When frohbergite (FeTe2) is calculated with DFT-PBEsol, the bulk modulus is 111 GPa. We ran PW91 on Ag4NiPdSn2 [Pm] and found that its density of states within about 0.2 eV of the Fermi level is 0.431 states/eV per atom. When AgCl4Sb [C2/m] is calculated with PBE+D3(BJ) (remark: doubtful), the mean electron effective mass is 0.78 electron masses. When greenockite (CdS) (biaxially strained by +2.4% in the (11-20) plane) is calculated with rSCAN, the mean electron effective mass is 0.14 electron masses. Experimentally, unstrained CdS (P63mc) has an electron mass of 0.21 m_e (average weighted mass). When Se10Ta3V [Amm2] is calculated with DFT-r2SCAN (remark: doubtful), the mean electron effective mass is 1.26 electron masses. When CdMg2O4Sn [Imm2] is calculated with MACE-MPA-0 (machine-learned potential), the lowest optical phonon at the zone centre (negative if imaginary) is 47.75 cm⁻¹. We ran PW91 on BN2Sc [Cm] and found that its hole mass (harmonic mean over directions) is 1.074 m_e. When 3R-S2W [R3m] (biaxially strained by -1.5% in the (0001) plane) is calculated with GFN1-xTB (tight binding), the hole mass (harmonic mean over directions) is 0.664 m_e, the energy relative to the unstrained cell is 5.915 meV/atom and the mean in-plane stress, positive in tension is -3.833 GPa. Experiment gives S2W (single-layer 2H, P63/mmc) a hole mass of 0.45 m_e (monolayer, doped, 85 K, ARPES).